[MACE-MPA-0 (machine-learned potential)] Co2OS [P3m1, trigonal] (remark: doubtful: it relaxed to a cell whose proportions differ from the given one's by over 8%): elastic constant C44 = 21.80 GPa, ν (Hill average) = 0.364, longitudinal wave speed cL in a polycrystal = 4.652 km s⁻¹, aggregate shear-wave velocity VS = 2.149 km s⁻¹, Debye temperature derived from elastic moduli = 293.0 K
[MACE-MPA-0 (machine-learned potential)] Pt2Au2CdGe [P-6m2]: elastic constant C44 = 4.10 GPa, ν (Hill average) = 0.462
[SevenNet-0 (machine-learned potential)] ScFe3Mn3Sn6 [P6mm, hexagonal]: elastic constant C44 = 26.01 GPa
[CHGNet 0.3.0 (machine-learned potential)] wurtzite AlN [P63mc, hexagonal]: elastic constant C44 = 69.95 GPa, ν (Hill average) = 0.354, Vickers hardness predicted by an empirical model = 10.56 GPa, longitudinal wave speed cL in a polycrystal = 9.834 km s⁻¹, aggregate shear-wave velocity VS = 4.673 km s⁻¹, Debye temperature derived from elastic moduli = 712.0 K; vs lab value: C44 120 GPa (wurtzite, 300 K), Poisson's ratio 0.237 (ceramic), Vickers hardness 12 GPa (wurtzite, ceramic, 298 K), longitudinal speed of sound 10.92 km/s (single crystal, average of measured single-crystal elastic constants), transverse speed of sound 6.27 km/s (ceramic, hot pressed, 1% porosity), Debye temperature 950 K (hexagonal, from elastic constants, from polycrystalline elastic constants)
[MACE-MPA-0 (machine-learned potential)] Sc5AlN6 [R3, rhombohedral] (remark: doubtful): elastic constant C44 = 123.8 GPa, ν (Hill average) = 0.306, longitudinal wave speed cL in a polycrystal = 8.421 km s⁻¹, aggregate shear-wave velocity VS = 4.456 km s⁻¹, Debye temperature derived from elastic moduli = 632.5 K
[r²SCAN] B2 CoAl, same cell size and shape as CoFe: elastic constant C44 = 155.8 GPa, maximum spin magnetic moment on a single atom = 0.215 μ_B, ν (Hill average) = 0.248, longitudinal wave speed cL in a polycrystal = 7.246 km s⁻¹, aggregate shear-wave velocity VS = 4.192 km s⁻¹, Debye temperature derived from elastic moduli = 614.7 K; vs lab value: unstrained CoAl (Pm-3m): Debye temperature 630 K (calorimetric, adiabatic low-temperature calorimetry)
[SevenNet-0 (machine-learned potential)] TiMoN2 [R-3m, rhombohedral]: elastic constant C44 = 139.7 GPa, ν (Hill average) = 0.400, longitudinal wave speed cL in a polycrystal = 8.647 km s⁻¹, aggregate shear-wave velocity VS = 3.525 km s⁻¹, Debye temperature derived from elastic moduli = 559.0 K
[PET-MAD-S 1.6 (machine-learned potential)] ordered K0.4Na0.6F [I4/mmm, tetragonal]: elastic constant C44 = 17.36 GPa, ν (Hill average) = 0.256, longitudinal wave speed cL in a polycrystal = 5.200 km s⁻¹, aggregate shear-wave velocity VS = 2.977 km s⁻¹, Debye temperature derived from elastic moduli = 397.3 K